Simulation summary

Within GGA-PBEsol, Hf<sub>2</sub>FeIn [P4/mmm, No. 123] is found to have a ΔE<sub>f</sub> of -0.2 eV per atom. C<sub>12</sub>H<sub>4</sub>I<sub>4</sub>O<sub>2</sub>S<sub>4</sub> [P-1, No. 2] was studied in optPBE-vdW, where its cell volume per atom equals 18 Å³ per atom. Measurements on it find a volume of 17.76 Å³/atom (300 K, diffraction). Ta3Ni4Cu [Pmmm] was studied in MACE-MPA-0 (machine-learned potential), where its ΔE<sub>f</sub> equals -0.1 eV per atom. TaTiSi<sub>2</sub> [R-3m, No. 166] was studied in PET-MAD-S 1.6 (machine-learned potential), where its lowest Γ-point phonon frequency excluding acoustic modes (imaginary reported as negative) equals 170.7 cm-1. Within SevenNet-0+D3(BJ) (machine-learned potential), C<sub>26</sub>H<sub>10</sub>N<sub>4</sub>S<sub>4</sub> [P-1, No. 2] is found to have a ΔE<sub>f</sub> of 0.1 eV per atom. B2 NiAl was studied in GGA-PBEsol, where its cell volume per atom equals 12 Å³ per atom. In the lab, it shows a volume of 11.96 Å³/atom (diffraction). MgMn<sub>2</sub>O<sub>4</sub> [R3m, No. 160] was studied in LDA (remark: not the ground state), where its computed bandgap equals 0.0 eV. CoCuAs [P4/nmm, No. 129] was studied in LDA (remark: doubtful: it includes the strain energy of another functional's geometry), where its ΔE<sub>f</sub> equals -0.2 eV per atom.